First-principles data

In the lab, KNbO3 (orthorhombic perovskite, Amm2) shows a formation enthalpy of -1336 kJ/mol (powder, 298 K, oxide melt solution calorimetry with thermochemical cycle). Calculations on cubic KNbO3 with r²SCAN yield a ΔH_f of -2.77 eV atom⁻¹.